{"compound": "PdAl2", "space_group": "Fm-3m", "method": "MS2", "density of states within about 0.2 eV of the Fermi energy [states/eV per atom]": 0.385, "Fermi-surface average of vF [10⁵ m/s]": 10.67}
{"compound": "α-AgF2", "space_group": "Pbca, orthorhombic", "method": "rev-vdW-DF2", "calculated band-gap energy [eV]": 0.00, "experimental value": "band gap = 2.2 eV (alpha-AgF2, ceramic, spectroscopic ellipsometry)"}
{"compound": "GeSi2", "space_group": "Imm2", "system": "neutral Ge vacancy, 30-atom cell, Si-rich", "method": "r2SCAN", "formation energy [eV]": 4.12}
{"compound": "TaW3Si8", "space_group": "C2/m, monoclinic", "system": "neutral H interstitial (H_{i}), 36-atom simulation cell, with respect to the elemental phases", "method": "WC", "remark": "doubtful: it includes the strain energy of another functional's geometry", "formation energy [eV]": 0.54}
{"compound": "alpha-cristobalite SiO2", "space_group": "P4_32_12, tetragonal", "system": "(100)-oriented surface, 7.5 Å slab", "method": "HSE06@PBE", "calculated band-gap energy [eV]": 7.61, "experimental value": "bulk SiO2 (phase not stated): band gap = 9.0 eV (300 K)"}
{"compound": "Ru2Pt", "space_group": "Immm", "system": "(001) surface, 12.2 Å film", "method": "PBEsol", "vacuum work function [eV]": 4.40}
{"compound": "CaCu5-type SrCu5", "space_group": "P6/mmm", "method": "PW91", "remark": "doubtful: it includes the strain energy of another functional's geometry", "formation enthalpy [eV/atom]": -0.07}
{"compound": "B3 AlP", "method": "PBE", "formation enthalpy [eV/atom]": -0.64, "experimental value": "formation enthalpy = -166.5 kJ/mol (single crystal, 298 K)"}